First-principles data

Compound  Symmetry  Theory  Equilibrium volume predicted by a machine-learned interatomic potential [Å³ per atom]  ML-potential energy of formation for structures optimised with the same potential [eV/atom]  ML-potential decomposition energy (negative if stable, all structures relaxed with the same potential) [meV atom⁻¹]  experiment
PtGe  #198  the learned potential PET-MAD, at its own relaxed structure and not DFT's  18.94  -0.246  216  PtGe (Pnma): volume 16.08 Å³/atom (diffraction); PtGe (Pnma): formation enthalpy -91 kJ/mol (by direct synthesis calorimetry)
Li3MgTeBr3  P3m1  the learned potential PET-MAD, at its own relaxed structure and not DFT's  27.99  -1.544  34  -
Li3BaPd  #139  the learned potential PET-MAD, at its own relaxed structure and not DFT's  23.63  -0.257  1  -
ScS2  #205  the learned potential PET-MAD, at its own relaxed structure and not DFT's  19.88  -1.469  368  -
HgCd3P2I2  #4  the learned potential PET-MAD, at its own relaxed structure and not DFT's  33.11  -0.386  -9  -